Simulation summary

orthorhombic CrO₅PtY [#31] by r²SCAN+U -> atomic volume 11.0 Å³ per atom
SrCu2F6 [C2/c] by r2SCAN meta-GGA -> atomic volume 13.2 Å³ per atom
CuCoB2O5 [P21/c] by r²SCAN+U -> atomic volume 10.0 Å³ per atom
orthorhombic Ba₃InSb₄Sc [#31] by r2SCAN meta-GGA -> atomic volume 39.6 Å³ per atom
orthorhombic Fe₃GaO₆ [#33] by r²SCAN+U -> atomic volume 10.6 Å³ per atom
Cr2SnBi4 [P4/mmm] by r²SCAN+rVV10 -> atomic volume 26.9 Å³ per atom
tetragonal Ca₃O₅Ti [#129] by r2SCAN meta-GGA -> atomic volume 14.8 Å³ per atom
tetragonal IrNiO₆Sb [#102] by r²SCAN+U -> atomic volume 10.8 Å³ per atom
triclinic CO₅Te [#2] by r²SCAN+rVV10 -> atomic volume 12.6 Å³ per atom
cubic CoO₂ [#205] by r²SCAN+U -> atomic volume 9.5 Å³ per atom; vs observed: CoO2 (Cm): volume = 10.12 Å³/atom (diffraction)
triclinic Au₃GaSe₄Zn [#1] by r²SCAN+rVV10 -> atomic volume 23.7 Å³ per atom
InO [Fm-3m], no spin by r2SCAN meta-GGA -> atomic volume 16.0 Å³ per atom
hexagonal C₂SbZr₃ [#194] by r2SCAN meta-GGA -> atomic volume 16.3 Å³ per atom
hexagonal RhTaZn [#194] by r2SCAN meta-GGA -> atomic volume 14.8 Å³ per atom
orthorhombic MnO₂ [#60] by r²SCAN+U -> atomic volume 9.1 Å³ per atom; vs observed: MnO2 (P42/mnm): volume = 9.21 Å³/atom (diffraction)
trigonal AlHf₂Mn₆NiSc₂ [#164] by r2SCAN meta-GGA -> atomic volume 16.0 Å³ per atom
trigonal FeTe₂ [#164] by rev-vdW-DF2 -> atomic volume 23.1 Å³ per atom; vs observed: FeTe2 (Pnnm): volume = 21.44 Å³/atom (diffraction)
orthorhombic FeK₄Te₃ [#62] by r2SCAN meta-GGA -> atomic volume 40.7 Å³ per atom
trigonal InIrO [#147] by r2SCAN meta-GGA -> atomic volume 14.9 Å³ per atom
orthorhombic CaFSb [#59], spin-paired calculation by r2SCAN meta-GGA -> atomic volume 22.4 Å³ per atom
tetragonal O₁₀Tc₂V₃ [#136] by r²SCAN+U -> atomic volume 10.3 Å³ per atom
monoclinic CuIn₂N₅Si₂ [#4] by r2SCAN meta-GGA -> atomic volume 11.7 Å³ per atom
tetragonal GaN₆Ta₃ [#129] by r2SCAN meta-GGA -> atomic volume 15.5 Å³ per atom
tetragonal Cr₂MnTe₆V [#141] by r2SCAN meta-GGA -> atomic volume 27.8 Å³ per atom
trigonal Sb₃SnSrY [#164] by r2SCAN meta-GGA -> atomic volume 32.4 Å³ per atom
rhombohedral BaO₁₈Ru₃Sr₅TaTi [#146] by r2SCAN meta-GGA -> atomic volume 12.9 Å³ per atom
hexagonal Co₃FeNiY [#187] by r2SCAN meta-GGA -> atomic volume 13.9 Å³ per atom
rhombohedral NiO₂V [#166] by HSE06 hybrid DFT -> atomic volume 9.6 Å³ per atom
BaLa2MnO6 [P21] by r²SCAN+U -> atomic volume 14.9 Å³ per atom
monoclinic AlB₂O₆Y [#15] by r2SCAN meta-GGA -> atomic volume 8.6 Å³ per atom
hexagonal CuGaO₂ [#187], spin-paired calculation by r²SCAN+U -> atomic volume 10.4 Å³ per atom; vs observed: CuGaO2 (R-3m): volume = 11.32 Å³/atom (diffraction)
trigonal AlNTi [#156] by r2SCAN meta-GGA -> atomic volume 12.2 Å³ per atom